Simulation summary

| formula | symmetry | method | remark | formation enthalpy [eV per atom] | experiment |
|---|---|---|---|---|---|
| tetragonal TiWN | P4/nmm | LAK | doubtful: it includes the strain energy of another functional's geometry | -0.22 | - |
| W2IrAg | Pmm2 | DFT-r2SCAN | - | 0.28 | - |
| L10 TiGa | P4/mmm | DFT-r2SCAN | doubtful: it includes the strain energy of another functional's geometry | -0.52 | - |
| monoclinic ordered Mg0.5Cd0.5Te | Cm | PET-OMAD-S (machine-learned potential) | - | -0.60 | - |
| tetragonal ordered In0.5Ga0.5Te | P4/mmm | MACE-MPA-0 (machine-learned potential) | - | -0.28 | - |
| VW3N4 | P-6m2 | WC | doubtful: it includes the strain energy of another functional's geometry | -0.81 | - |
| WC-type molybdenum monocarbide | - | DFT-r2SCAN | - | -0.21 | formation enthalpy = -8.4 kJ/mol (simple hexagonal, 298 K) |
| cubic MgCu2Ge | Fm-3m | PET-OMat-S (machine-learned potential) | - | -0.03 | - |
| AlB2-type scandium diboride | P6/mmm | DFT-PBEsol | - | -0.89 | formation enthalpy = -307 kJ/mol (AlB2 type, solution calorimetry) |
| B2 TiRu | Pm-3m | optB88-vdW | - | -0.78 | formation enthalpy = -154 kJ/mol (by calorimetry) |
| rhombohedral ordered Ga0.5Al0.5N | R-3m | DFT-PBE | doubtful: it includes the strain energy of another functional's geometry | -0.55 | - |
| trigonal Ga3Ni2 | P-3m1 | vdW-DF2 | - | -0.19 | - |
| orthorhombic TaWAl6 | Cmmm | DFT-r2SCAN | - | -0.25 | - |
| cubic YAg2Sn | Fm-3m | DFT (LDA) | - | -0.44 | - |
| hexagonal NaAuTe | P6_3/mmc | DFT-r2SCAN | - | -0.62 | - |
| trigonal WNb2 | P-3m1 | SevenNet-0 (machine-learned potential) | - | -0.11 | - |
| RuWN | P4/nmm | PET-MAD-S 1.6 (machine-learned potential) | - | -0.08 | - |
| cubic Sc3YN | Pm-3m | DFT (LDA) | - | -0.83 | - |
| hexagonal KAuTe | P6_3/mmc | DFT-PBEsol | - | -0.63 | - |
| tetragonal Pb2SnSe3 | I4/mmm | LAK | doubtful: it includes the strain energy of another functional's geometry | -0.53 | - |
| tetragonal Nb2W2C3 | I4/mmm | SevenNet-0 (machine-learned potential) | - | -0.28 | - |
| tetragonal zirconium(IV) silicate | I4_1/amd | DFT (LDA) | - | -3.56 | formation enthalpy = -2033.4 kJ/mol, or -3.5125 eV/atom (zircon) |
| sulvanite-type copper tantalum telluride | - | DFT-PBEsol | - | -0.22 | - |
| trigonal TiSiC2 | P3m1 | DFT-r2SCAN | - | -0.26 | - |
| tetragonal NbZr3N4 | P4/mmm | DFT-PBEsol | - | -1.74 | - |
| hexagonal VNb2N3 | P-6m2 | DFT-r2SCAN | - | -1.28 | - |
| zinc-blende cadmium monosulfide | - | DFT-PBEsol | - | -0.64 | formation enthalpy = -148 kJ/mol (give or take 0.022, at 298 K, by oxide melt solution calorimetry) |
| LiZnSb | P4/nmm | SevenNet-0 (machine-learned potential) | - | -0.33 | - |
| AlB2N2P | P3m1 | DFT (LDA) | - | -0.80 | - |
| HfZr2N3 | P-3m1 | LDA+SOC | doubtful: it includes the strain energy of another functional's geometry | -2.19 | - |
| cubic Na4H3I | Pm-3m | MS2 | - | -0.36 | - |
| trigonal RuAgPt2 | P3m1 | DFT-PBEsol | - | 0.17 | - |